When RuWSi (P-62m) is calculated with PET-OMat-S (machine-learned potential), the elastic constant C44 is 101.8 GPa.
When B2 MgLi is calculated with PBE+D3(BJ), the elastic constant C44 is 32.39 GPa, the Poisson's ratio (Hill average) is 0.229, the longitudinal speed of sound in a polycrystal is 6.349 km/s, the transverse speed of sound in a polycrystal is 3.765 km/s and the elastic Debye temperature is 467.5 K.
When YScAl2O6 (P-3m1) is calculated with MACE-MPA-0+D3(BJ) (machine-learned potential), the elastic constant C44 is 140.4 GPa, the Poisson's ratio (Hill average) is 0.290, the longitudinal speed of sound in a polycrystal is 8.396 km/s, the transverse speed of sound in a polycrystal is 4.565 km/s and the elastic Debye temperature is 679.7 K.
We ran PET-OMat-S (machine-learned potential) on Pb₂Si₃C₅ (P3m1) and found that its elastic constant C44 is 78.19 GPa.
We ran MACE-MPA-0+D3(BJ) (machine-learned potential) on AuLiO (I4/mmm) and found that its elastic constant C44 is 16.75 GPa, its Poisson's ratio (Hill average) is 0.328, its longitudinal speed of sound in a polycrystal is 3.610 km/s, its transverse speed of sound in a polycrystal is 1.827 km/s and its elastic Debye temperature is 258.5 K.
We ran PET-OMat-S (machine-learned potential) on FeMnCr₂ (P4/mmm) and found that its elastic constant C44 is 97.71 GPa, its Poisson's ratio (Hill average) is 0.294, its longitudinal speed of sound in a polycrystal is 5.728 km/s, its transverse speed of sound in a polycrystal is 3.093 km/s and its elastic Debye temperature is 458.4 K.
We ran DFT-PBE on FeO (Fm-3m) and found that its elastic constant C44 is 35.37 GPa and its largest spin moment on one atom is 3.618 μB. Experiment gives FeO (Fm-3m) a C44 of 45.9 GPa (cubic, single crystal, zero-pressure intercept of linear fit below 4.7 GPa, GHz ultrasonic interferometry) and an ordered moment of 4.03 μB (for Fe, for the composition Fe₀.₉₉O, at 8 K, by neutron diffraction, on a powder).
We ran MACE-MPA-0 (machine-learned potential) on Ca8Sb4OH2 (I4/mmm) and found that its elastic constant C44 is 24.20 GPa.
When rock-salt zirconium nitride (Fm-3m) is calculated with DFT-PBE, the elastic constant C44 is 118.7 GPa, the Poisson's ratio (Hill average) is 0.251, the longitudinal speed of sound in a polycrystal is 7.910 km/s, the transverse speed of sound in a polycrystal is 4.560 km/s and the elastic Debye temperature is 657.6 K. As measured, it has a C44 of 138 GPa (rock salt), a Poisson's ratio of 0.25 and a Debye temperature of 515 K (B1, calorimetric, computed per mole of metal atoms only, low-temperature specific heat).
We ran MACE-MPA-0 (machine-learned potential) on Hf₅PbBa₄O₁₅ (P4/mmm) and found that its elastic constant C44 is 86.00 GPa, its Poisson's ratio (Hill average) is 0.258, its longitudinal speed of sound in a polycrystal is 5.827 km/s, its transverse speed of sound in a polycrystal is 3.326 km/s and its elastic Debye temperature is 448.5 K.
We ran PET-MAD-S 1.6 (machine-learned potential) on AlGa₂N₃ (I-4m2) and found that its elastic constant C44 is 169.7 GPa, its Poisson's ratio (Hill average) is 0.249, its Vickers hardness (empirical estimate) is 17.77 GPa, its longitudinal speed of sound in a polycrystal is 8.221 km/s, its transverse speed of sound in a polycrystal is 4.750 km/s and its elastic Debye temperature is 704.6 K.
When GeSi (Fm-3m) is calculated with DFT (LDA), the elastic constant C44 is 17.32 GPa, the Poisson's ratio (Hill average) is 0.344, the longitudinal speed of sound in a polycrystal is 5.282 km/s, the transverse speed of sound in a polycrystal is 2.573 km/s and the elastic Debye temperature is 334.7 K.
When diphosphorus triselenide (R-3m) is calculated with PET-OMat-S+D3(BJ) (machine-learned potential), the elastic constant C44 is 14.89 GPa, the Poisson's ratio (Hill average) is 0.262, the longitudinal speed of sound in a polycrystal is 3.649 km/s, the transverse speed of sound in a polycrystal is 2.073 km/s and the elastic Debye temperature is 250.7 K.
When WGeSi (I4mm) is calculated with PET-OMAD-S (machine-learned potential), the elastic constant C44 is 151.7 GPa.
We ran BLYP on gallium phosphide (P6₃mc) (at the lattice parameters of InP) (remark: doubtful) and found that its elastic constant C44 is 26.76 GPa, its Poisson's ratio (Hill average) is -0.099, its longitudinal speed of sound in a polycrystal is 4.151 km/s, its transverse speed of sound in a polycrystal is 3.065 km/s and its elastic Debye temperature is 323.5 K. Measurements on unstrained GaP (F-43m) find a Poisson's ratio of 0.31 (single crystal), a longitudinal speed of sound of 6.32 km/s (298 K) and a transverse speed of sound of 3.75 km/s. Measurements on unstrained GaP (zincblende, F-43m) find a Debye temperature of 450 K (0 K).
We ran SevenNet-l3i5 (machine-learned potential) on Bi₂Ag₃SbTe₆ (P-3m1) and found that its elastic constant C44 is 20.20 GPa, its Poisson's ratio (Hill average) is 0.340, its longitudinal speed of sound in a polycrystal is 3.034 km/s, its transverse speed of sound in a polycrystal is 1.493 km/s and its elastic Debye temperature is 161.4 K.
When Al₂Ga₅N₇ (R-3m) is calculated with PET-MAD-S 1.6 (machine-learned potential), the elastic constant C44 is 138.6 GPa, the Poisson's ratio (Hill average) is 0.237, the longitudinal speed of sound in a polycrystal is 8.473 km/s, the transverse speed of sound in a polycrystal is 4.975 km/s and the elastic Debye temperature is 787.6 K.
When Pd2Ni2GeSi (P-6) is calculated with SevenNet-l3i5 (machine-learned potential), the elastic constant C44 is 54.61 GPa.
When niobium phosphide (I4₁md) is calculated with DFT-r2SCAN (remark: doubtful), the elastic constant C44 is 99.51 GPa, the Poisson's ratio (Hill average) is 0.263, the longitudinal speed of sound in a polycrystal is 7.296 km/s, the transverse speed of sound in a polycrystal is 4.139 km/s and the elastic Debye temperature is 544.0 K. In the lab, NbP (I41md) shows a C44 of 109 GPa (tetragonal non-centrosymmetric, single crystal, 77 K, ultrasound pulse-echo).
We ran PET-OMat-S (machine-learned potential) on WMo3N4 (P-3m1) and found that its elastic constant C44 is 211.4 GPa.
When β-brass (CuZn) (Pm-3m) is calculated with DFT-r2SCAN, the elastic constant C44 is 96.37 GPa and the Poisson's ratio (Hill average) is 0.366. In experiments on CuZn (Pm-3m), the C44 is 82.4 GPa (298 K, adiabatic) and the Poisson's ratio is 0.356 (298 K, adiabatic, Hill average of single-crystal elastic constants, ultrasonic).
When Si₆Ge₅Sn (P3m1) is calculated with PET-OMat-S (machine-learned potential), the elastic constant C44 is 40.40 GPa.
We ran SevenNet-l3i5 (machine-learned potential) on AlNbO4 (I-4m2) and found that its elastic constant C44 is 48.61 GPa, its Poisson's ratio (Hill average) is 0.348, its longitudinal speed of sound in a polycrystal is 7.608 km/s, its transverse speed of sound in a polycrystal is 3.676 km/s and its elastic Debye temperature is 538.6 K.
When In₂PAs (P3m1) is calculated with DFT-PBEsol, the elastic constant C44 is 23.00 GPa, the Poisson's ratio (Hill average) is 0.295, the Vickers hardness (empirical estimate) is 4.261 GPa, the longitudinal speed of sound in a polycrystal is 4.319 km/s, the transverse speed of sound in a polycrystal is 2.329 km/s and the elastic Debye temperature is 258.7 K.